Simulation summary

DFT (PBE) gives InCrO3 (R3c) (-1% biaxial strain in the (11-20) plane) an out-of-plane strain ε_⊥ for the (11-20) orientation of 0.852 %.
DFT (PBEsol) gives PdNiGe2 (Pmn2_1, no. 31) (+1.5% uniaxial strain along [001]) a mean atomic volume of 14.6 A^3/atom.
MACE-MPA-0 (machine-learned potential) predicts that VMnFe4 (P-6m2, no. 187) has an elastic modulus C44 of 61.39 GPa.
SevenNet-0 (machine-learned potential) gives ThDy (Pm-3m) (remark: not the ground state; without LO-TO splitting) an ω_max(Γ) of 57 cm-1.
DFT (PBEsol) predicts that Cd6SSe3Te2 (P3m1) has a mass density of 7.106 g/cm3, an avg. NN distance r_NN of 2.825 Å, a cell length a of 4.019 Å, a length of lattice vector c of 20.02 Å and an average distance from the Cd site to the atoms in its nearest-neighbour shell of 2.866 Å.
PBE+D3(BJ) gives SrIn2Ag (P4/mmm, no. 123) (remark: doubtful: it includes the strain energy of another functional's geometry) an enthalpy of formation of -0.25 eV atom⁻¹.
PBE+D4 predicts that CaCuO2 (Cmme, no. 67) (on the lattice of CaAgO2) has a calculated band gap of 0.00 eV. Experimentally, unstrained CaCuO2 (P4/mmm) has a band gap of 1.5 eV.
DFT (PBEsol) predicts that NbCd3 (Pm-3m) has a calculated band gap of 0.00 eV.
EAM (force field) predicts that Co3Au3Al2 (Fmmm, no. 69) has a G_VRH of 46.68 GPa and a Hill-averaged Young's modulus of 125.8 GPa.
DFT (PBE) gives Ba2FeTaO6 (Fm-3m, no. 225) (remark: doubtful: the gap is so narrow that the bands may be inverted) a m_e* of 0.73 m₀.
PET-OMAD-S (machine-learned potential) gives ordered In0.4Al0.6P0.6As0.4 (R3m, no. 160) (+0.8% biaxial strain in the (0001) plane) an elastic strain energy of 1.353 meV atom⁻¹ and a mean biaxial stress (tension positive) of 1.148 GPa.
DFT (PBEsol) predicts that HgSnBi2 (R3m, no. 160) has an enthalpy of formation of 0.13 eV atom⁻¹.
CHGNet 0.3.0 (machine-learned potential) predicts that ZrWMo4N6 (P3m1, no. 156) (-3% uniaxial strain along [1-100]) has an elastic strain energy of 5.352 meV atom⁻¹ and a uniaxial stress σ (positive in tension) of -5.861 GPa.
DFT (LDA) predicts that CsLuNiO3 (Imm2, no. 44) (remark: doubtful: the average over energy may be far from the value at the Fermi level itself, and can even change the other way) has a N(E) within ~0.2 eV of E_F of 0.236 states/eV per atom.
AM05 gives Co4Ni3Cu (Pmmm, no. 47) a N(E) within ~0.2 eV of E_F of 1.190 states/eV per atom, a spin polarisation of the electronic states near the Fermi level of -72.24 % and a max. atomic spin moment m_s of 1.608 Bohr magnetons.
DFT (PBEsol) gives a sheet of CrGeTe3 (-2.4% biaxial strain in its plane) (remark: doubtful: the k-mesh, or the interpolation on it, may be too coarse) an avg. NN distance r_NN of 2.575 Å and a smallest first-neighbour distance of tellurium of 2.589 Å.
DFT (PBEsol) predicts that PbCdSSe (P3m1, no. 156) (remark: doubtful) has a m_e* of 0.37 m₀.
DFT (PBE) predicts that LiCuTi4S8 (F-43m) (+2% uniaxial strain along [111]) (remark: doubtful) has a N(E) within ~0.4 eV of E_F of 0.496 states/eV per atom.
DFT (PBE) predicts that Ta2Fe3Ga (P63/mmc) has a calculated band gap of 0.00 eV.
SevenNet-l3i5 (machine-learned potential) predicts that Ge2Sb2Se2Te3 (Cm, no. 8) (-0.75% biaxial strain in the (100) plane) has an elastic strain energy of 0.849 meV atom⁻¹ and a mean biaxial stress (tension positive) of -0.617 GPa.
MS2 gives AlB2N3 (Cm) (+2.4% biaxial strain in the (001) plane, other dimensions held) a hole effective mass (harmonic mean over directions) of 1.088 m₀.
DFT (PBEsol) gives zinc-blende AlAs (+0.75% biaxial strain in the (001) plane) a static k value of 11.6. As measured, unstrained AlAs (zincblende, F-43m) has a static permittivity of 10.1 (300 K).
DFT (PBE) gives WC-type NbN (+1% uniaxial strain along [0001]) a lowest zone-centre optic mode frequency (negative when imaginary) of 502.7 cm-1.
DFT (PBEsol) predicts that Ru3WO8 (R-3, no. 148) (+1.6% biaxial strain in the (0001) plane) has a N(E) within ~0.4 eV of E_F of 0.644 states/eV per atom, an elastic strain energy of 6.843 meV atom⁻¹ and a mean biaxial stress (tension positive) of 7.134 GPa.
DFT (PBEsol) predicts that δ′-Ti2N (+1.5% biaxial strain in the (001) plane) has a mean atomic volume of 12.6 A^3/atom. As measured, unstrained Ti2N (I41/amd) has a volume of 12.58 Å³/atom (diffraction).
PET-OMat-S+D3(BJ) (machine-learned potential) predicts that SnGeSiN4 (Cm) (-0.5% biaxial strain in the (001) plane) has an elastic strain energy of 0.875 meV atom⁻¹ and a mean biaxial stress (tension positive) of -2.716 GPa.
DFT (LDA) predicts that zinc-blende InAs (F-43m) (-2.4% biaxial strain in the (001) plane, other dimensions held) has a lowest zone-centre optic mode frequency (negative when imaginary) of 228.1 cm-1.
DFT (LDA) gives Sn4TaGe3 (P3m1, no. 156) an enthalpy of formation of 0.46 eV atom⁻¹.
DFT (PBEsol) predicts that NiAl7 (I4/mmm, no. 139) (+2.4% biaxial strain in the (001) plane) has a N(E) within ~0.2 eV of E_F of 0.325 states/eV per atom and a mean biaxial stress (tension positive) of 4.940 GPa.
PET-MAD-S 1.6 (machine-learned potential) gives Ga5InP6 (P3m1, no. 156) (remark: without LO-TO splitting) an ω_max(Γ) of 390 cm-1.
WC gives ordered MgSn0.5Si0.5N2 (I-4, no. 82) a m_e* of 0.27 m₀.
DFT (PBEsol) predicts that B3 MgSe has a calculated lowest direct bandgap of 2.395 eV. Experiment gives it a band gap of 4.05 eV (zinc blende, 300 K).